First-principles data

1. Li2O in Fm-3m: vdW-DF2 formation energy from the elements -2.19 eV atom⁻¹ [lab value: formation enthalpy = -142.4 kcal/mol, or -2.058 eV/atom (fluorite type, 298 K)]
2. sillenite-type Bi$_{12}$TiO$_{20}$: SCAN mean atomic volume 16.0 A^3/atom [lab value: volume = 16.09 Å³/atom (293 K, diffraction)]
3. Sr4V2O4(Se2O5)(SeO3)4 in Fdd2: B3LYP a-axis lattice constant 12.250 Å, unit-cell parameter b 26.279 Å, lattice constant c 13.270 Å [lab value: a = 12.158, b = 25.161 Å (single crystal, 296 K, single-crystal X-ray diffraction, on the paper's own axes)]
4. wolframite-type MgWO4 in P2/c: optB88-vdW, under hydrostatic pressure bulk modulus B 142 GPa [lab value: bulk modulus = 144 GPa (single crystal, high-pressure single-crystal diffraction of Macavei and Schulz)]
5. tetragonal CsAuBr3 perovskite in I4/mmm: PBE a-axis lattice constant 7.943 Å, lattice constant c 11.798 Å [lab value: a = 7.759, c = 11.308 Å (tetragonal distorted perovskite, powder X-ray diffraction)]
6. europium oxysulfate (Eu$_{2}$O$_{2}$(SO$_{4}$)) in C2/c: rev-vdW-DF2 net spin moment 1.33 μ_B/atom
7. Mn3O4 in I41/amd: PBE formation energy from the elements -1.61 eV atom⁻¹ [lab value: formation enthalpy = -1387.8 kJ/mol, or -2.0548 eV/atom (298 K)]
8. spinel CoCr2O4 in Fd-3m: HSE06 optical dielectric constant 4.69
9. α-SnSe in Pnma: PBEsol bulk modulus B 37 GPa [lab value: bulk modulus = 31.1 GPa (alpha-SnSe, GeS type, orthorhombic Pnma, synchrotron powder XRD in DAC)]
10. calomel (mercurous chloride): r²SCAN+D4 calculated bandgap 2.81 eV [lab value: band gap = 3.5 eV]
11. montebrasite (LiAl(PO$_{4}$)(OH)): revPBE low-frequency dielectric constant 7.8
12. aluminum oxyhydroxide (AlO(OH)) in Pmn2$_{1}$: revTPSS c$_{33}$ 335 GPa, c$_{44}$ 153 GPa, c$_{66}$ 119 GPa